DFT results

| formula | space group | system | functional | volume [Å³/atom] | measured |
|---|---|---|---|---|---|
| Ba2GaTaO6 | Fm-3m | - | r2SCAN meta-GGA | 13.1 | - |
| monoclinic CoRhGe2 | P21/m | NM calculation | r2SCAN meta-GGA | 14.0 | - |
| ilmenite-type magnesium metatitanate | - | - | HSE06 hybrid DFT | 10.2 | volume = 10.25 Å³/atom (diffraction) |
| Ba2FeUO6 | I4/mmm | - | r2SCAN+U | 15.0 | Ba2FeUO6 (Fm-3m): volume = 14.61 Å³/atom (diffraction) |
| Ni3Al4Si3 | Im-3m | - | r2SCAN meta-GGA | 13.8 | - |
| rhombohedral Hf3As2Te2 | R-3m | - | r2SCAN+rVV10 | 24.7 | - |
| rhombohedral Mn3GeO6 | R3 | - | DFT (PBE) | 10.4 | - |
| Li2ZnN2 | P42/nmc | - | r2SCAN meta-GGA | 10.4 | - |
| orthorhombic Mn4Co2Ge3 | Ima2 | - | r2SCAN meta-GGA | 13.7 | - |
| orthorhombic Ta2Co3Si4 | Cmce | - | r2SCAN meta-GGA | 12.3 | - |
| cubic RhH2 (rhodium dihydride) | Fm-3m | - | r2SCAN meta-GGA | 6.8 | - |
| LiGaSe2 | Pna21 | - | DFT (PBE) | 24.1 | volume = 22.98 Å³/atom (diffraction) |